Calculated properties

Task: estimate the r2SCAN result for the (100) surface of U2W3Si4 (space group P21/c).
Answer: vacuum work function 3.8 eV

Q: What does r2SCAN give for a (011) slab of MgY$_{2}$BaO$_{5}$ (space group Immm, No. 71)?
A: The surface formation energy is 1.2 J m-2.

Q: What does PBE give for the (10$\bar{1}$2) twin boundary in Ru with segregated Ta?
A: The work per unit area to separate the interface into two free surfaces is 5.51 J m-2, the grain-boundary embrittlement energy E$_{emb}$ is -0.186 eV per solute, the weakest-bound solute segregation energy is -0.665 eV and the excess free volume per unit boundary area is 0.530 Å.

Task: estimate the LDA result for ScMg$_{2}$SbO$_{6}$ (space group R3, No. 146).
Answer: V/N 11 A^3/atom

Q: What does HSE06 give for WTaLiO$_{6}$ (space group R3, No. 146)?
A: The calculated energy gap is 4.5 eV.

Task: estimate the r2SCAN+U result for vanadyl molybdate (space group Cm, No. 8).
Answer: V/N 13 A^3/atom
When VMoO5 (P4/n) is measured, the volume is 13.30 Å³/atom (diffraction).

Q: What does PBEsol give for ZrRhGa (space group Pnma)?
A: The net magnetization is 0.0 μB per atom.

Q: What does PBE give for GaPt$_{2}$B (space group Amm2, No. 38)?
A: The crystal density is 14.53 g/cc, the formation energy ΔE$_{cp}$ relative to the most competing phases is 226 meV atom⁻¹, the energy of cohesion is 5.18 eV atom⁻¹ and the density of states at the Fermi level is 0.25 per eV per atom.

Task: estimate the r2SCAN+D4 result for a (001) slab of Hf$_{2}$N$_{2}$ICl (space group Pmmn, No. 59).
Answer: VBM depth below vacuum 5.9 eV

Q: What does VASP (PBE, rigid bands) give for H|Si3|Br at −2% strain with 5×10¹² electrons per cm²?
A: The electric-field-induced band gap shift is -57 meV.

Task: estimate the r2SCAN result for Sc$_{2}$CF$_{2}$ (space group P$\bar{3}$m1, No. 164).
Answer: net magnetization 0.0 μB per atom

Q: What does PBE give for Ba2CaAl2Si2 (space group Immm)?
A: The V/N is 29 A^3/atom.